Computed values

[r2SCAN+rVV10] YAlH6 (R-3m): density = 3.03 g/cm³, E_coh per atom = 3.14 eV per atom
[DFT (r2SCAN)] LaAgOSe (R-3m): V/N = 20.8 Å^3/atom
[DFT (r2SCAN)] M-type LuO₄Ta: V/N = 11.9 Å^3/atom; vs experiment: LuO4Ta (P2/c): volume = 11.92 Å³/atom (diffraction)
[r2SCAN+rVV10] Rb3BeCl5 (Fm-3m): net magnetization = 0.00 μB per atom